Computed values

With r2SCANh, we obtain for PrNi5 in No. 191 a formation energy of -0.22 eV atom⁻¹. Experiment gives it a formation enthalpy of -160.6 kJ/mol, or -0.2774 eV/atom (CaCu5 type). Calculations on alpha-GeSe with RPBE (remark: it relaxed far from the starting structure) yield a formation energy of -0.20 eV atom⁻¹. Experiment gives it a formation enthalpy of -50.3 kJ/mol (298.15 K, fluorine combustion calorimetry). Calculations on cubic CsSnCl3 with HSE06 yield a formation energy of -1.51 eV atom⁻¹. Calculations on YAG (Y3Al5O12) with RPBE yield a formation energy of -3.07 eV atom⁻¹. In the lab, it shows a formation enthalpy of -7177 kJ/mol (298 K, calorimetry).